First-principles data

[r2SCAN+U] AgCoF3 (R-3c): average volume per atom = 12.6 A^3/atom
[DFT-r2SCAN] SrSnO3 (R-3): average volume per atom = 14.7 A^3/atom [observed: SrSnO3 (Pnma): volume 13.07 Å³/atom (diffraction)]
[r2SCAN+rVV10] Bi2Se3 (P2_1/m): average volume per atom = 30.8 A^3/atom [observed: Bi2Se3 (R-3m): volume 28.38 Å³/atom (diffraction)]
[DFT-r2SCAN] PaAs2 (P4/nmm): average volume per atom = 21.9 A^3/atom [observed: volume 21.33 Å³/atom (diffraction)]
[DFT-r2SCAN] GaAl2C (P63/mmc): average volume per atom = 13.3 A^3/atom
[DFT-r2SCAN] Ca4HoO(BO3)3 (Cm): average volume per atom = 12.3 A^3/atom
[DFT-r2SCAN] TaPd (P4/nmm): average volume per atom = 16.4 A^3/atom
[r2SCAN+U] Sr2ScWO6 (R-3): average volume per atom = 12.9 A^3/atom
[DFT-r2SCAN] SrBAsO5 (P3121): average volume per atom = 12.5 A^3/atom
[r2SCAN+rVV10] Ta(NH3)3F5 (P21/c): average volume per atom = 8.1 A^3/atom
[DFT-r2SCAN] AgTiF5 (Immm): average volume per atom = 15.8 A^3/atom
[DFT-r2SCAN] Pt3Te2 (R32): average volume per atom = 21.3 A^3/atom
[DFT-r2SCAN] SrAl2S4 (Cccm): average volume per atom = 23.7 A^3/atom
[DFT-r2SCAN] RbNbO(AsO4)Cl (P4/nmm): average volume per atom = 19.3 A^3/atom
[DFT-r2SCAN] Sm3OsO7 (Cmcm): average volume per atom = 13.5 A^3/atom [observed: volume 13.45 Å³/atom (diffraction)]
[DFT-r2SCAN] SiO2 (C222_1): average volume per atom = 14.9 A^3/atom [observed: volume 15.08 Å³/atom (diffraction)]